Computed values

Crystal	Symmetry	System	Theory	Remark	Result	lab value
trigonal Mo₃SSe₅	No. 156	-	rVV10	-	K0 48 GPa	-
1T-HfSe₂	No. 164	-1.5% uniaxial strain along [11-20], other dimensions held	CAM-B3LYP	-	theoretical energy band gap 3.51 eV	unstrained HfSe2 (P-3m1): band gap 1.1 eV
tetragonal AsBIn₄P₄	No. 119	at 1 GPa	r2SCAN	-	lowest optical-branch frequency at the BZ center (negative for an imaginary mode) 38.99 cm-1	-
fluorite-type CoSi₂	No. 225	-	r2SCAN+rVV10	-	density of electronic states g(E) within roughly 0.4 eV on either side of the Fermi level 0.299 states/eV per atom	-
Ti2RuNiAl2	P-6m2	-	r2SCAN	-	heat of formation -0.54 eV per atom	-
rhombohedral AgCaCl₆NaPb	No. 146	-	r2SCAN	-	highest Γ-point phonon frequency of the simulation cell 230.4 cm-1; mixing energy relative to Na₂CaPbCl₆ and Ag₂CaPbCl₆ in the R3 structure 1.441 meV atom⁻¹	-
triclinic AgHgLiSe₃SiTe	No. 1	-	HISS+SOC	-	cell volume per atom 25.9 A^3/atom	-
hexagonal BrCl₂Cs	No. 194	-	rSCAN	-	cell volume per atom 50.9 A^3/atom	-
tetragonal AgCsMgTe₂	No. 119	-	PBEsol	-	hole eff. mass (directional harmonic avg.) 0.420 m0; Hill shear modulus 12.58 GPa; Young's modulus (Voigt–Reuss–Hill average) 31.94 GPa; c11 51.98 GPa; c12 9.75 GPa	-
hexagonal Sc₂Zn₆Zr	No. 191	-	rVV10	-	density of electronic states g(E) within roughly 0.2 eV on either side of the Fermi level 0.779 states/eV per atom	-
tetragonal CoLaP	No. 109	-	LDA	-	density of electronic states g(E) within roughly 0.2 eV on either side of the Fermi level 0.969 states/eV per atom	-
rhombohedral I₆LaNa₂Rb	No. 146	-	r2SCAN+D3(BJ)	doubtful: it includes the strain energy of another functional's geometry	heat of formation -1.84 eV per atom	-
NiGeSb	R-3m	on the lattice of NiSnSb	r2SCAN	-	theoretical energy band gap 0.00 eV	-
2H-CuAlO2	P63/mmc	+0.8% biaxial strain in the (10-10) plane	MACE-MPA-0 (machine-learned potential)	-	strain energy 1.645 meV atom⁻¹; average of the two in-plane principal stresses (tension taken as positive) 3.141 GPa	-
L12 Pt3Ga	Pm-3m	-	PET-MAD-S 1.6 (machine-learned potential)	-	lowest optical-branch frequency at the BZ center (negative for an imaginary mode) 96.15 cm-1	-
tetragonal Co₃V₂	No. 139	at 8 GPa	r2SCAN	-	volumetric strain -3.381 %	-
cubic Ga₂O₄Sr	No. 227	-	MACE-MPA-0 (machine-learned potential)	without LO-TO splitting	ω_max(Γ) 655 cm-1	-
orthorhombic AgCo₂Zr₂	No. 71	-	optB88-vdW+SOC	-	total magnetic moment per atom 0.11 μB/atom	-
zinc blende CdS	No. 216	+3% biaxial strain in the (111) plane, other dimensions held	r2SCAN	-	strain energy 17.40 meV atom⁻¹; average of the two in-plane principal stresses (tension taken as positive) 3.707 GPa	-
Ga2Al2PSb3	R3m	-	r2SCAN	-	cell volume per atom 27.0 A^3/atom	-
cubic Al₄N₃P	No. 215	-	PET-OMAD-S (machine-learned potential)	-	K0 158 GPa	-
monoclinic BNi	No. 12	-	HSE06	-	density of electronic states g(E) within roughly 0.4 eV on either side of the Fermi level 0.149 states/eV per atom; highest Γ-point phonon frequency of the simulation cell 777.9 cm-1	-
monoclinic CdK₂S₄Sn	No. 5	-0.8% uniaxial strain along [010]	TASK	-	theoretical energy band gap 3.29 eV	unstrained CdK2S4Sn (monoclinic): band gap 2.2 eV
orthorhombic Au₂BiNa₄P	No. 38	-	HSE06	-	cell volume per atom 24.6 A^3/atom	-